compound; space group; system; theory; calculated energy band gap [eV]; expt.
BeLiN; P6_3/mmc; -; HSE06; 4.68; -
B1 zirconium nitride; -; -; OFR2; 0.00; band gap 0 eV (NaCl type, a metal, no gap)
AsCsK2O4; I-42m; at 5 GPa; HISS+SOC; 6.71; -
Co3Ir; P-6m2; -; HSE06; 0.00; -
Ag4Cl5Na; I4/mmm; -; HSE06; 2.67; -
Al3LiTi2; Cmmm; constrained to the Ti2ZnAl3 lattice; TPSS; 0.00; -
nickel metasilicate; R-3; -2.25% uniaxial deformation along [0001], cell otherwise fixed; DD-RSH-CAM; 8.01; -
scheelite-type scandium vanadate; -; -; r2SCAN; 2.77; ScVO4 (I41/amd): optical gap 3.49 eV (77 K, lowest band of the luminescence excitation spectrum)
Hg3SSeTe; Cc; -; r2SCAN; 0.00; -
CdPb3Se2Te2; R-3m; -; PBEsol; 0.49; -
thallium hexachloroplatinate; Fm-3m; -; r2SCAN; 1.81; -
Ge3Se4SiTh4; C2/m; -; r2SCAN; 0.00; -
Hf2In2N; R-3m; at 12 GPa; LDA; 0.00; -
Se6Sn2Ti; C2/m; constrained to the ZrSn2Se6 lattice; HSE06+D3(BJ); 0.46; -
Ga2HgS2Se2; C2; under +3% shear between [100] and [010]; ωB97X; 6.40; -
LiNbO3-type magnesium metasilicate; -; at 3 GPa; HSE06; 7.71; MgSiO3 (enstatite, Pbca) at ambient pressure: band gap 8.8 eV (300 K, normal-incidence specular reflectance)
In4N2PSb; P3m1; (0001) in-plane biaxial strain of -3%; HSEsol; 0.00; -
AuCd5; P-62m; -; MS-B86bl; 0.00; -
Bi3S4SbTe2; Pm; -; r2SCAN+D3(BJ); 1.21; -
Ga4SeTe3; P3m1; at 3 GPa; r2SCAN+rVV10; 0.32; -
AlCu2Ni; I4/mmm; -; r2SCAN+rVV10; 0.00; -
α-GeTe; R3m; +3% uniaxial strain along [11-20]; SCAN; 0.34; unstrained GeTe (R3m): optical gap 0.5 eV
SSeTe2Zn4; P3m1; -; HSE06; 1.46; -
CuHfSc; P4/nmm; constrained to the HfTiCu lattice; vdW-DF2; 0.00; -